DFT results

Ra1 Se3 Si1 [Pnma] / DFT-r2SCAN / formation energy -1.28 eV/atom
B24 Mo8 Pt3 Sc2 Ti11 [Pmmm] / DFT-r2SCAN / bulk modulus 252 GPa
Tl2Zr2O7 [Fd-3m] / DFT-HSE06 / calculated band gap 0.41 eV
Al18 Ge1 Mg1 Mo9 Zn7 [P1] / DFT-r2SCAN / density 5.95 g/cm³ / cohesive energy 3.92 eV/atom / states at Fermi level 0.154 per eV per atom
N4 Ni1 O6 [Pc] / r2SCAN+U+rVV10 / density 2.41 g/cm³ / energy above competing phases 27 meV/atom
Pt7 Sc1 [Cmmm] / DFT-r2SCAN / volume 15.5 Å³/atom
Ba2 P2 S6 [P2₁/c] / DFT-r2SCAN / volume 26.4 Å³/atom [measured: volume = 25.44 Å³/atom (diffraction)]
Ge3 O8 Pt1 [P4̄2₁m] / DFT-r2SCAN / volume 9.7 Å³/atom
Ba4Zr27InPb4 [P4/mmm] / DFT-r2SCAN / magnetic moment 0.00 μB/atom
Cu2GaAlO4 [C2/m] / the study of doping limits (r2SCAN, against HSE06's band edges) / p-type doping limit above the valence-band top -0.76 eV / n-type doping limit below the conduction-band bottom 1.13 eV
La1 Pb1 S1 [P4/nmm] / r2SCAN+rVV10 / calculated band gap 0.00 eV
hexagonal MnTe / DFT-r2SCAN / bulk modulus 54 GPa [measured: bulk modulus = 54 GPa]
Cd5 Gd1 Hg5 Li1 Se6 Te6 [P1] / r2SCAN+rVV10 / shear modulus 11 GPa / Young's modulus 31 GPa
Mg1 Mo1 O4 [P1̄] / DFT-HSE06 / calculated least direct gap 5.89 eV [measured: Mg1 Mo1 O4 (C2/m): band gap = 4.97 eV (single crystal, optical absorption edge)]
B2 C1 Ta2 [R3̄m], dilute Cu dopant / DFT-r2SCAN / heat of solution of Cu 1.72 eV / heat of solution of Cu at saturation 1.72 eV / change of volume by one atom of Cu 8.0 Å³ / excess of the heat at saturation over that from the element 0.00 eV
Co7 Y2 [R3̄m] / DFT-r2SCAN / volume 14.4 Å³/atom